First-principles data

## bismuth bromide (BiBr₃) (space group #14), +1% uniaxial strain parallel to [010]
PET-OMat-S+D3(BJ) (machine-learned potential) results
V/N: 35.6 Å³ per atom
experiment: unstrained BiBr3 (C2/m): volume = 36.37 Å³/atom (diffraction)

## NbGe (space group #71), -0.75% uniaxial strain parallel to [100]
BEEF-vdW results
mean density of states in a window of roughly ±0.2 eV centred on EF: 0.304 states/eV per atom
mean Fermi speed: 3.230 10⁵ m/s